Calculated properties

| formula | space group | system | method | result | measured |
|---|---|---|---|---|---|
| Dy-Cu-Au compound Dy2CuAu | Fm-3m | +3% shear strain between [110] and [001] | WC | density of states N(E) averaged over approximately EF ± 0.2 eV 8.229 states/eV per atom; avg. Fermi velocity vF 0.402 10⁵ m/s; spin polarization ratio near the Fermi energy -93.61 %; largest atomic spin magnetic moment 4.700 μ_B | - |
| TiNbNi | I4mm | - | AM05 | density of states N(E) averaged over approximately EF ± 0.2 eV 0.842 states/eV per atom; avg. Fermi velocity vF 3.307 10⁵ m/s; direction-averaged Drude plasma frequency 4.498 eV; free-carrier plasma energy in the ab plane 4.454 eV; ħω_p,c 4.585 eV; bulk resistivity × MFP, directional mean 9.740 10⁻¹⁶ Ω m² | - |
| scandium rhodium boride (ScRh3B2) | P6/mmm | +4.5% shear strain between [0001] and [1-100] | DFT-LDA | density of states N(E) averaged over approximately EF ± 0.2 eV 0.451 states/eV per atom; energy difference ΔE with respect to the unstrained lattice 8.975 meV per atom; tangential stress 5.245 GPa | - |
| Nb | - | -1.5% uniaxial strain along [001] | vdW-DF2 | density of states N(E) averaged over approximately EF ± 0.2 eV 1.710 states/eV per atom; avg. Fermi velocity vF 5.019 10⁵ m/s; direction-averaged Drude plasma frequency 8.607 eV; free-carrier plasma energy in the ab plane 8.564 eV; ħω_p,c 8.694 eV; bulk resistivity × MFP, directional mean 4.122 10⁻¹⁶ Ω m² | unstrained Nb (Im-3m): plasma energy 7.91 eV (from infrared Drude fit, optical), plasma energy 7.21 eV (from infrared Drude fit, optical), product of resistivity and mean free path 3.7 10⁻¹⁶ Ω m² (the empirical constant of Goodman and Kuhn) |
| niobium molybdenum ruthenium carbide (NbMoRuC) | P-6m2 | - | GGA-PBEsol | density of states N(E) averaged over approximately EF ± 0.2 eV 0.590 states/eV per atom; polycrystalline shear modulus in the Voigt-Reuss-Hill approximation 118.6 GPa; Young's modulus (Voigt–Reuss–Hill average) 311.3 GPa; elastic tensor component C11 465.9 GPa; elastic tensor component C12 162.4 GPa; elastic tensor component C13 185.9 GPa | - |
| Nb-Mo-Rh-Pt compound Nb2Mo4RhPt | Pmmm | - | HSE06 hybrid DFT | density of states N(E) averaged over approximately EF ± 0.2 eV 1.089 states/eV per atom | - |
| La-Au-Cu compound LaAuCu2 | R3m | - | r2SCAN meta-GGA | density of states N(E) averaged over approximately EF ± 0.2 eV 0.605 states/eV per atom; avg. Fermi velocity vF 4.626 10⁵ m/s | - |
| Ta5W | P4/mmm | - | HSE12+SOC | density of states N(E) averaged over approximately EF ± 0.2 eV 0.868 states/eV per atom | - |
| In2Pd3Zn | P4/mmm | on the lattice of Mg2Pd3Zn | HSE06 hybrid DFT | density of states N(E) averaged over approximately EF ± 0.2 eV 0.326 states/eV per atom | - |
| Ca2FeO2F2 | I4/mmm | - | r²SCAN-L | density of states N(E) averaged over approximately EF ± 0.2 eV 0.314 states/eV per atom; spin polarization ratio near the Fermi energy -76.82 %; largest atomic spin magnetic moment 2.953 μ_B | - |
| CoPdCu2N | P4/mmm | - | r²SCAN+SOC | density of states N(E) averaged over approximately EF ± 0.2 eV 0.654 states/eV per atom; largest atomic spin magnetic moment 1.636 μ_B; magnitude of the largest atomic orbital magnetic moment 0.106 μ_B | - |
| WNbCu3Al3 | P4mm | - | AM05 | density of states N(E) averaged over approximately EF ± 0.2 eV 0.628 states/eV per atom | - |
| silver gallium selenide (AgGaSe2) | R-3m | - | DFT-LDA | density of states N(E) averaged over approximately EF ± 0.2 eV 0.074 states/eV per atom | - |
| ordered ZrS1.5Te0.5 | P3m1 | +0.5% biaxial strain in the (0001) plane | TM | density of states N(E) averaged over approximately EF ± 0.2 eV 0.242 states/eV per atom | - |
| Nb4CN | P-3m1 | - | HSE06 hybrid DFT | density of states N(E) averaged over approximately EF ± 0.2 eV 0.334 states/eV per atom; polycrystalline shear modulus in the Voigt-Reuss-Hill approximation 131.0 GPa; Young's modulus (Voigt–Reuss–Hill average) 335.7 GPa; elastic tensor component C11 459.2 GPa; elastic tensor component C12 153.6 GPa; elastic tensor component C13 154.8 GPa | - |
| tantalum ruthenium germanide (TaRuGe) | P-6m2 | - | HSE06 hybrid DFT | density of states N(E) averaged over approximately EF ± 0.2 eV 0.358 states/eV per atom; avg. Fermi velocity vF 7.837 10⁵ m/s; polycrystalline shear modulus in the Voigt-Reuss-Hill approximation 100.8 GPa; Young's modulus (Voigt–Reuss–Hill average) 266.1 GPa; elastic tensor component C11 439.2 GPa; elastic tensor component C12 242.5 GPa | - |
| Ag4Pt2GaSi | P-6m2 | on the lattice of Mg4Pt2GaSi | HISS | density of states N(E) averaged over approximately EF ± 0.2 eV 0.353 states/eV per atom | - |
| titanium vanadium silicide (Ti2VSi2) | P4/mbm | +1% uniaxial strain along [110] | GGA-PBEsol | density of states N(E) averaged over approximately EF ± 0.2 eV 0.544 states/eV per atom; energy difference ΔE with respect to the unstrained lattice 1.194 meV per atom; uniaxial stress σ (positive in tension) 2.673 GPa | - |
| hafnium gallium carbide (Hf2GaC) | R-3m | - | HSE06 hybrid DFT | density of states N(E) averaged over approximately EF ± 0.2 eV 0.230 states/eV per atom; avg. Fermi velocity vF 6.624 10⁵ m/s; polycrystalline shear modulus in the Voigt-Reuss-Hill approximation 101.1 GPa; Young's modulus (Voigt–Reuss–Hill average) 246.0 GPa; elastic tensor component C11 320.4 GPa; elastic tensor component C12 68.35 GPa | - |
| Ge3SeS5 | R3 | on the lattice of Pt3SeS5 | DFT-LDA | density of states N(E) averaged over approximately EF ± 0.2 eV 0.157 states/eV per atom | - |
| vanadium germanide (V7Ge) | Pm-3 | - | r²SCAN+SOC | density of states N(E) averaged over approximately EF ± 0.2 eV 0.872 states/eV per atom | - |
| Sn2PbSi | P3m1 | - | GGA-PBEsol | density of states N(E) averaged over approximately EF ± 0.2 eV 0.201 states/eV per atom; polycrystalline shear modulus in the Voigt-Reuss-Hill approximation 19.65 GPa; Young's modulus (Voigt–Reuss–Hill average) 51.32 GPa; elastic tensor component C11 70.10 GPa; elastic tensor component C12 34.22 GPa; elastic tensor component C13 24.82 GPa | - |
| Nb-Mn-Al compound NbMn4Al | F-43m | - | GGA-PBEsol | density of states N(E) averaged over approximately EF ± 0.2 eV 1.167 states/eV per atom; spin polarization ratio near the Fermi energy 30.19 %; polycrystalline shear modulus in the Voigt-Reuss-Hill approximation 79.91 GPa; Young's modulus (Voigt–Reuss–Hill average) 215.0 GPa; elastic tensor component C11 322.4 GPa; elastic tensor component C12 186.5 GPa | - |
| Sr-Mg-Cu compound SrMgCu | P4/nmm | - | HSE06 hybrid DFT | density of states N(E) averaged over approximately EF ± 0.2 eV 0.657 states/eV per atom | - |
| hexagonal Pd2Ge | P-62m | +5.4% shear strain between [0001] and [11-20] | GGA-PBEsol | density of states N(E) averaged over approximately EF ± 0.2 eV 0.243 states/eV per atom; energy difference ΔE with respect to the unstrained lattice 11.94 meV per atom; tangential stress 4.766 GPa | - |
| VSnS2Se2 | P-3m1 | - | rVV10 | density of states N(E) averaged over approximately EF ± 0.2 eV 0.320 states/eV per atom; spin polarization ratio near the Fermi energy 80.60 %; polycrystalline shear modulus in the Voigt-Reuss-Hill approximation 20.21 GPa; Young's modulus (Voigt–Reuss–Hill average) 51.68 GPa; elastic tensor component C11 108.0 GPa; elastic tensor component C12 37.94 GPa | - |
| AgSc4Zr | P4/mmm | on the lattice of MgSc4Zr | TPSS | density of states N(E) averaged over approximately EF ± 0.2 eV 1.579 states/eV per atom | - |
| Hf-Zr-Ga compound Hf2ZrGa3 | Cmmm | - | GGA-PBEsol | density of states N(E) averaged over approximately EF ± 0.2 eV 0.653 states/eV per atom; polycrystalline shear modulus in the Voigt-Reuss-Hill approximation 59.05 GPa; Young's modulus (Voigt–Reuss–Hill average) 152.5 GPa; Poisson's ratio from the Hill-averaged bulk and shear moduli 0.291; polycrystalline P-wave velocity 4.434 km s⁻¹; shear sound speed (polycrystalline) 2.407 km s⁻¹ | - |
| titanium copper carbide (Ti2Cu2C) | R-3m | - | HSE06 hybrid DFT | density of states N(E) averaged over approximately EF ± 0.2 eV 0.418 states/eV per atom | - |
| TaNbAsP | Pmm2 | -3% biaxial strain in the (001) plane | HSE12s | density of states N(E) averaged over approximately EF ± 0.2 eV 0.107 states/eV per atom; energy difference ΔE with respect to the unstrained lattice 37.52 meV per atom; average in-plane normal stress (+ tensile, − compressive) -12.34 GPa | - |
| Pt-Pd compound PtPd2 | Cmcm | - | r2SCAN meta-GGA | density of states N(E) averaged over approximately EF ± 0.2 eV 1.836 states/eV per atom | - |
| Ti-Sn compound Ti2Sn | I4/mmm | - | r2SCAN meta-GGA | density of states N(E) averaged over approximately EF ± 0.2 eV 1.082 states/eV per atom; avg. Fermi velocity vF 1.886 10⁵ m/s | - |